Calculated properties

| crystal | symmetry | system | functional | remark | result | measured |
|---|---|---|---|---|---|---|
| Mo2FeB2 | P4/mbm | Al substituting for B, 1 in 12 | GGA-PBEsol | - | density of states within about 0.4 eV of the Fermi level 0.572 states/eV per atom; spin polarisation near the Fermi level -22.65 %; net spin moment of the cell 10.63 μB; largest spin moment on one atom 1.720 μB | - |
| chalcopyrite-type ZnSiP2 | - | - | GGA-PBEsol | - | bulk modulus 93 GPa | bulk modulus 97.5 GPa (powder) |
| ZrAuIn | P-62m | - | LDA | doubtful: it includes the strain energy of another functional's geometry | energy of formation -0.46 eV per atom | - |
| rhombohedral Fe2PtNi5 intermetallic | R3m | - | r²SCAN | - | energy of formation 0.01 eV per atom | - |
| rhombohedral rhodium sulfide Rh3S8 | R-3 | neutral S-site vacancy (V_S) (3-fold site), Rh-rich case, periodic cell with 33 atoms | r²SCAN | - | defect formation energy 0.96 eV | - |
| WRu3 | I4/mmm | - | MACE-MPA-0 (machine-learned potential) | without LO-TO splitting | top optical phonon 192 cm⁻¹ | - |
| monoclinic Sb2S3 | P21/m | 2D sheet, 3-layer slab | rVV10 | - | cleavage energy 0.44 J/m² | - |
| trigonal AlInPSb | P3m1 | (11-20)-oriented surface, d_slab = 8.5 Å | r²SCAN | - | mean distance to the nearest neighbour 2.461 Å; distance between the film's outermost nuclei 7.190 Å; shortest distance between two atoms 2.295 Å | - |
| trigonal Pt2S3Se | P3m1 | - | HSE06+D3(BJ) | - | computed widest gap near the Fermi level 0.779 eV; computed gap between filled and empty levels 0.779 eV | - |
| Zr4TiZn | P4/mmm | (101) surface, 9.0 Å film | GGA-PBEsol | - | computed band gap 0.00 eV | - |
| triclinic NaSO4 | P-1 | (001)-oriented surface, d_slab = 11.5 Å | PET-OMAD-S (machine-learned potential) | - | surface energy 0.21 J/m² | - |
| monoclinic gold silver indium antimonide Au7AgIn2Sb2 | C2/m | P atom occupying a Sb lattice site (P_Sb), on 1 of 4 sublattice sites | GAM | - | density of states within about 0.4 eV of the Fermi level 0.407 states/eV per atom | - |